First-principles data

Formula	Symmetry	Case	Theory	Result	expt.
SnSTe	No. 186	-	LDA	atomic volume 25 Å³ per atom	-
ordered Mg0.8Zn0.2Se	No. 119	-	PBEsol	effective mass of electrons 0.17 m0	-
NbPt2	No. 139	-	HISS+SOC	atomic volume 16 Å³ per atom	NbPt2 (Immm): volume = 15.60 Å³/atom (diffraction)
Ti2VSi3	No. 38	(100) in-plane biaxial strain of -1.6%	LDA	calculated energy band gap 0.0 eV	-
MnPtO4	P-1	-	LDA	highest spin moment of any atom 2.763 μB	-
IrPt	No. 51	lattice parameters set to CoPt values	r2SCAN	min. optical phonon freq. at Γ (imag. as negative) 93.36 1/cm	-
LuAuO2	P63/mmc	-	optB88-vdW+U	atomic volume 16 Å³ per atom	-
Mg2SnGeAsP3	No. 1	-	PBEsol	m_h* (harmonic average over directions) 0.255 m0; G_VRH 26.66 GPa; E_VRH 69.86 GPa; highest phonon frequency at q = 0 for the cell used in the calculation 369.1 1/cm; mixing enthalpy with respect to I-4 Mg2SnGeP4 and I-4 Mg2SnGeAs4 1.729 meV per atom; Voigt-Reuss-Hill Poisson ratio ν_VRH 0.310	-